Simulation summary

crystal; space group; case; method; remark; highest optical phonon frequency at Γ [cm⁻¹]; experiment
CuRu2Hf3; P4/mmm; -; PET-OMat-S (machine-learned potential); without LO-TO splitting; 196; -
Al4NP2As; R3m; -; LDA; without LO-TO splitting; 689; -
PdZr2H2; I4/mmm; -; r²SCAN; without LO-TO splitting; 1179; -
V2MgO6; C2/m; -; GGA-PBEsol; without LO-TO splitting; 1009; highest zone-centre phonon 925 cm⁻¹ (powder, Raman)
K4ZnSb2; R-3m; +2% biaxial strain in the (10-10) plane, other dimensions held; GGA-PBEsol; without LO-TO splitting; 273; -
LiICl2; P6_3/mmc; -; r²SCAN; without LO-TO splitting; 298; -
LiRbBr2; Immm; -; r²SCAN+D3(BJ)-ATM; without LO-TO splitting; 380; -
CdZnSeTe; I212121; at 6 GPa; GGA-PBEsol; without LO-TO splitting; 243; -
AlInCaGe2; P3m1; -; GGA-PBEsol; without LO-TO splitting; 269; -
WLi3O3F3; R3; -; Hartree-Fock; without LO-TO splitting; 1057; -
CdCu2GeTe4; I-42m; at a pressure of 2 GPa; MACE-MPA-0+D3(BJ) (machine-learned potential); without LO-TO splitting; 227; -
Rb5AuI4; I4/mmm; -; GGA-PBEsol; without LO-TO splitting; 90; -